DFT results

According to GGA-PBE, β-AgMgSb (P4/nmm) has a unit-cell edge length a of 4.455 Å and a unit-cell edge length c of 6.895 Å.

At the r2SCAN meta-GGA level, Ru₃Ir₅ (Amm2, #38) shows a unit-cell edge length a of 4.348 Å, a cell length b of 5.457 Å and a unit-cell edge length c of 9.461 Å.

At the GGA-PBEsol level, FeNi₂ (P2/m, #10) shows a unit-cell edge length a of 4.290 Å, a cell length b of 2.468 Å, a unit-cell edge length c of 6.047 Å, a ρ of 8.986 g/cm³, an average nearest-neighbor distance of 2.443 Å and a ∠(a, c) of the conventional cell of 90.52 degrees. When FeNi2 (awaruite, Pm-3m) is measured, the density is 8.1 g/cm³ (natural mineral, specific gravity, minor Co, S and SiO2).

According to rev-vdW-DF2, GeSb2Se2Te2 (R3m) has a unit-cell edge length a of 4.152 Å, a unit-cell edge length c of 40.05 Å, a ρ of 6.075 g/cm³, an average nearest-neighbor distance of 2.904 Å and an average spacing between neighboring layers of 13.35 Å.

At the GGA-PBE level, ZrP₂S₆ (P4₂/m, #84) shows a unit-cell edge length a of 6.912 Å, a unit-cell edge length c of 9.527 Å, a ρ of 2.521 g/cm³, an average nearest-neighbor distance of 2.098 Å and a mean interatomic distance between phosphorus and its 4 nearest neighbouring atoms of 2.102 Å. As measured, ZrP2S6 (P42/m) has a = 6.682, c = 9.489 Å (single crystal).

At the r2SCAN meta-GGA level, O_N (next to 3 Al and 1 In) in InAlN₂ (Pmn2₁, #31) (x_O = 6.25%) shows a unit-cell edge length a of 3.294 Å, a cell length b of 5.903 Å, a unit-cell edge length c of 5.287 Å, an average of the 4 shortest interatomic distances from the doping site of 2.079 Å and a ΔV_atom/V_atom of 0.792 %.

At the GGA-PBEsol level, Sn_Sb in zinc-blende GaSb (F4̄3m, #216) (1 in every 16 substituted) shows a unit-cell edge length a of 6.108 Å, an average of the 4 shortest interatomic distances from the doping site of 2.603 Å and a ΔV_atom/V_atom of -0.203 %.

At the r2SCAN meta-GGA level, Al3PAs2 (Imm2) shows a unit-cell edge length a of 3.969 Å, a cell length b of 11.90 Å and a unit-cell edge length c of 5.607 Å.

According to r2SCAN meta-GGA, Ta₄NbC₅ (R3̄m, #166) has a unit-cell edge length a of 3.161 Å and a unit-cell edge length c of 38.72 Å.

At the GGA-PBEsol level, Ba₂TiSnO₆ (P4/mmm, #123) shows a unit-cell edge length a of 4.068 Å, a unit-cell edge length c of 8.097 Å, a ρ of 6.659 g/cm³, an average nearest-neighbor distance of 2.166 Å and a mean interatomic distance between titanium and its 6 nearest neighbouring atoms of 2.005 Å.

At the GGA-PBE level, Si2CGe (P3m1) shows a unit-cell edge length a of 3.531 Å, a unit-cell edge length c of 5.964 Å, a ρ of 3.631 g/cm³, an average nearest-neighbor distance of 2.059 Å and a closest atom–atom distance of 1.919 Å.

According to GGA-PBEsol, B1 CdTe has a unit-cell edge length a of 6.003 Å, a ρ of 7.371 g/cm³, an average nearest-neighbor distance of 3.001 Å and a mean interatomic distance between tellurium and its 6 nearest neighbouring atoms of 3.001 Å. In the lab, CdTe (F-43m) shows a density of 5.849 g/cm³.

According to GGA-PBE, Cs2SnBr2I4 (Imm2) has a unit-cell edge length a of 8.416 Å, a cell length b of 11.80 Å, a unit-cell edge length c of 8.343 Å, a ρ of 4.216 g/cm³, an average nearest-neighbor distance of 3.101 Å and a closest atom–atom distance of 2.671 Å.

According to GGA-PBEsol, P_Si in epsilon-FeSi (P2₁3, #198) (x_P = 25%) has a unit-cell edge length a of 4.415 Å, an average of the 13 shortest interatomic distances from the doping site of 2.541 Å and a ΔV_atom/V_atom of -0.578 %.

According to GGA-PBE, F_O (4-fold site) in pyrochlore Pb₂Ta₂O₇ (Fd3̄m, #227) (1 in every 28 substituted) has a unit-cell edge length a of 10.82 Å, an average of the 4 shortest interatomic distances from the doping site of 2.436 Å and a ΔV_atom/V_atom of 0.298 %.

At the r2SCAN+D3(BJ) level, WMoS2Se2 (Cm) shows a unit-cell edge length a of 12.77 Å, a cell length b of 3.235 Å, a unit-cell edge length c of 5.605 Å, a ρ of 7.273 g/cm³, an average nearest-neighbor distance of 2.443 Å and a ∠(a, c) of the conventional cell of 98.42 degrees.